At the r²SCAN level, lead orthoarsenate (Pb3(AsO4)2) [No. 166] shows a volume of 14.5 Å³/atom. As measured, Pb3(AsO4)2 (P21/c) has a volume of 15.04 Å³/atom (diffraction).
At the r²SCAN level, neutral v_Pt in La4PtTe3 [No. 65] shows a change of the net moment by a vacancy of 0.00 μB.
According to RPBE, the (103) surface of WRu3Si2 [P4/mmm] has an adsorption energy of H by RPBE of -0.85 eV, an adsorption energy of CO by RPBE of -1.653 eV and an adsorption energy of H less that of CO by RPBE of 0.80 eV.
At the r2SCAN+rVV10 level, the (201) surface plane of magnesium antimonate (MgSb2O6) [No. 136] shows a surface energy of 1.80 J/m2.